First-principles data

ordered RbTa0.5Nb0.5O3 (No. 225), in the K2TaNbO6 lattice | GW (G0W0 from PBE) | calculated VBM–CBM gap 2.68 eV
antimony tribromide (No. 12), -0.8% uniaxial deformation along [100] | HSE06@PBE | calculated VBM–CBM gap 2.86 eV
ordered TiSi0.5Ge0.5 (No. 47), +1.5% biaxial strain in (001), no Poisson relaxation | PBEsol | calculated VBM–CBM gap 0.00 eV
Al7 Ni1 Pt2 Ru4 (No. 99), under 12 GPa | LDA | calculated VBM–CBM gap 0.00 eV
Ba2 Hf1 O4 (No. 139) | GW (G0W0 from PBEsol) | calculated VBM–CBM gap 4.88 eV
ordered Ga1.5Al0.5NP (No. 8), -1.6% uniaxial deformation along [010] | LDA | calculated VBM–CBM gap 0.00 eV
Rh2 Ti1 Zn1 (No. 225) | WC | calculated VBM–CBM gap 0.00 eV
Hf1 S4 Sn1 (No. 156) | HSE06 | calculated VBM–CBM gap 1.86 eV
Li7 Se6 Ta1 (No. 146) | HSE06@PBE | calculated VBM–CBM gap 1.68 eV
ordered AlIn0.5Ga0.5O3 (No. 187) | HSE06@PBE | calculated VBM–CBM gap 3.35 eV
S6 Sn1 Zn5 (No. 156) | HSE06+D3(BJ) | calculated VBM–CBM gap 0.98 eV
ordered Ge0.4Si0.6 (No. 44) | HSE03 | calculated VBM–CBM gap 0.82 eV
Bi2 La1 Li3 (No. 164), +2% biaxial strain in (0001), no Poisson relaxation | RPBE | calculated VBM–CBM gap 0.29 eV
ordered GaAs0.6Sb0.4 (No. 160) | PBEsol | calculated VBM–CBM gap 0.00 eV [expt.: GaAs0.6Sb0.4 (alloy, F-43m): band gap 0.95 eV (298 K, E0 transition; flash-evaporated films and bulk samples, optical measurement)]
paraelectric lithium niobate | r2SCAN | calculated VBM–CBM gap 2.99 eV [expt.: LiNbO3 (ferroelectric, R3c): optical gap 3.78 eV (direct, optical absorption)]
ordered In0.5Al0.5N (No. 156), +2% uniaxial deformation along [0001] | PBE | calculated VBM–CBM gap 0.70 eV [expt.: In0.5Al0.5N (alloy, wurtzite, P63mc): optical gap 2.56 eV (film, sputtered on sapphire, degenerate n-type 10^20-10^21 cm-3, Burstein-Moss shifted)]
titanium dioxide(B) (No. 12) | HSE03 | calculated VBM–CBM gap 4.05 eV [expt.: band gap 3.0 eV (TiO2 (B), n-type)]
MgGeN2 (P3m1), +3% uniaxial strain along [0001] | HSE06@PBE | calculated VBM–CBM gap 1.46 eV [expt.: MgGeN2 (Pna21): band gap 4.28 eV (film, optical transmittance)]
ordered In0.5Al0.5Sb (No. 160), under 2 GPa | PBE+SOC | calculated VBM–CBM gap 0.19 eV
Ge6 N11 Y3 (No. 100) | rev-vdW-DF2 | calculated VBM–CBM gap 2.76 eV
Be3 O4 Zn1 (No. 6) | GW (G0W0 from PBE) | calculated VBM–CBM gap 6.13 eV
Bi2 Sb4 Te9, free-standing 2D crystal, isotropic in-plane strain of +2% | rSCAN | calculated VBM–CBM gap 0.71 eV
cubic perovskite potassium magnesium hydride, +1.5% biaxial strain in (001), no Poisson relaxation | PBE+D3 | calculated VBM–CBM gap 2.31 eV
rock-salt cadmium sulfide | r2SCAN | calculated VBM–CBM gap 0.73 eV [expt.: CdS (P63mc): band gap 2.5 eV]
Ag2 In1 Mg1 (No. 225) | vdW-DF-C09 | calculated VBM–CBM gap 0.00 eV
KLaHfTiO6 (F-43m) | r2SCAN | calculated VBM–CBM gap 2.90 eV
NiMo (P-6m2) | WC | calculated VBM–CBM gap 0.00 eV
Nb1 O4 W1 (No. 65), +1.6% uniaxial deformation along [010] | PBE | calculated VBM–CBM gap 0.00 eV
Ba2AlTaO6 (P4/mmm) | HSE06 | calculated VBM–CBM gap 2.21 eV
ordered PbGe0.5Si0.5O4 (No. 35), (010) in-plane biaxial strain of +1% | PBEsol | calculated VBM–CBM gap 0.00 eV
monoclinic cesium hydrogen sulfate, (100) in-plane biaxial strain of -0.5% | HSE06@PBE | calculated VBM–CBM gap 7.21 eV
Be12 Mn1 (No. 139), in the Be12Ti lattice | PBEsol | calculated VBM–CBM gap 0.00 eV